r2SCAN predicts that the (10-12) surface of Mo2N3 [P63/mcm] has a surface energy per unit area of 1.77 J/m².
HSEsol predicts that triclinic Bi2Mg16Cd7Te23 [P1] has a theoretical band gap Eg of 1.60 eV.
HSE06+D3 predicts that CsGaBr3 [Fm-3m] has a formation energy from the elements of -1.32 eV/atom.
r2SCAN gives a (001) slab of tetragonal AcSeF [P4/nmm] a surface energy per unit area of 0.49 J/m².
r2SCAN gives rhombohedral WB2 [R-3m] an average volume per atom of 9.3 Å³/atom. Measurements on WB2 (P6/mmm) find a volume of 8.03 Å³/atom (diffraction).
r²SCAN+rVV10 gives tetragonal K2CuAlP2 [P-4m2] a theoretical band gap Eg of 0.55 eV.
r²SCAN+rVV10 predicts that a (01-12) slab of trigonal Cu2HfI6 [P-3] has a surface energy per unit area of 0.12 J/m².
r²SCAN+U predicts that triclinic NaMnFeO4 [P-1] has a formation energy from the elements of -1.81 eV/atom.
r²SCAN+rVV10 gives cubic Ba3AsCl3 [Pm-3m] a magnetic moment of 0.00 Bohr magnetons per atom.
r2SCAN gives P on the S site (P_S) in hexagonal Y3CuSiS7 [P63] a width of the acceptor-related luminescence band at room temperature of 0.41 eV and a total Huang-Rhys (HR) factor of the defect centre of 17.3.
r2SCAN predicts that monoclinic MgTiNb7Ge4C6 [Pm] has a bulk modulus K of 135 GPa.
r²SCAN+rVV10 gives cubic InBH4 [F-43m] a G of 7 GPa and a modulus of elasticity in tension of 18 GPa.
r2SCAN gives trigonal Si5As3H [P-3m1] an average volume per atom of 22.3 Å³/atom.
r2SCAN gives trigonal LiScCo2Sn2 [P-3m1] a maximum on-site magnetic moment of 1.69 μB, a saturation magnetization of 0.00 T, an abs((N_↑ − N_↓)/(N_↑ + N_↓)) at EF of 0.00 % and a ferromagnetic stabilization energy relative to the lowest competing magnetic order of -39 meV per magnetic atom.
r2SCAN predicts that orthorhombic CaB4O7 [Pmn21] has a formation energy from the elements of -2.80 eV/atom. Experiment gives CaB4O7 (P21/c) a formation enthalpy of -3488 kJ/mol, or -3.013 eV/atom (298 K).
r²SCAN+rVV10 predicts that monoclinic Na3SiTe3 [P21/c] has an Eb (hydrogenic donor) of 96.83 meV, an orbit radius of a donor electron in the hydrogenic model of 7.0 angstrom and an effective static dielectric constant seen by a point charge of 11.3.